Calculated properties

r²SCAN with HSE06 band edges run on orthorhombic rubidium hypophosphite (space group Pnma), substitutional F impurity at the O site, in equilibrium with the phases into which the crystal would decompose finished: defect formation energy at mid-gap = 1.41 eV
DFT-HSE06 run on CaVRhO4 (space group P2_1/c), random-alloy phase finished: theoretical energy band gap = 2.67 eV
HSE06 on a learned potential's paths run on orthorhombic lanthanum lutetium oxide, O diffusion via vacancies, ion charge: -2, path: the easiest finished: activation barrier for hopping = 0.47 eV
DFT-HSE06 run on Ca0.5Sr3.5IrO6 (space group R-3c), random-alloy phase finished: theoretical energy band gap = 1.39 eV
r²SCAN+rVV10 run on NbSbF10 (space group P-1), Nb and Sb on each other's sites, charge: 0 finished: close anti-site pair energy = 0.35 eV
r²SCAN+U run on NiGa2O4 (space group Imma) finished: ΔEf = -1.95 eV per atom
DFT-r2SCAN run on monoclinic BiSc6S3 (space group P2_1/m), (10-1) surface, outermost layer S, subsurface Sc (out of BiSc) and Sc finished: work function Φ = 3.21 eV
DFT-r2SCAN run on monoclinic iridium diphosphide (space group P2_1/c), (001) surface, outermost layer P, subsurface P and Ir, from the bulk band edges finished: CBM depth below vacuum = 4.67 eV
DFT-HSE06 run on monoclinic Ba3Se4I2 (space group C2/c), (110) surface, outermost layer I, subsurface Se, from the bulk band edges finished: CBM depth below vacuum = 3.28 eV
DFT-HSE06 run on beta-silicon nitride, substitutional Ti impurity at the Si site (remark: shallow levels aren't counted) finished: upper limit of the stable charge-state range = 0 e, lowest stable charge state = -2 e
DFT-HSE06 run on orthorhombic BaLaAuTe2S (space group Cmcm), (011) surface, outermost layer Au, subsurface Te, from the bulk band edges finished: valence band maximum below the vacuum level = 5.44 eV
DFT-r2SCAN run on cubic tantalum (space group Im-3m) finished: volume per atom = 18.1 Å³/atom [expt.: volume 18.01 Å³/atom (diffraction)]
DFT-r2SCAN run on Y6TeO12 (space group R-3), (0001) surface, ending in 3 O over 3 O and 3 Y, from the bulk band edges finished: valence band maximum below the vacuum level = 6.51 eV
DFT-HSE06 run on Cu3NbSeS3 (space group R3m), (11-20) surface, ending in half a plane of Cu2S2 over CuNbSeS, from the bulk band edges finished: CBM depth below vacuum = 2.94 eV
r²SCAN with HSE06 band edges run on diamond (carbon), substitutional P (remark: further charges may be stable) finished: unpaired electron count at charge +1 = 0.00, unpaired electron count at charge 0 = 1
r²SCAN with HSE06 band edges run on double perovskite Ba2YSbO6 (space group Fm-3m), Mn on Sb's site finished: unpaired electron count at charge +2 = 4, unpaired electron count at charge +1 = 3, unpaired electron count at charge 0 = 4, unpaired electron count at charge -1 = 3, unpaired electron count at charge -2 = 4, unpaired electron count at charge -3 = 5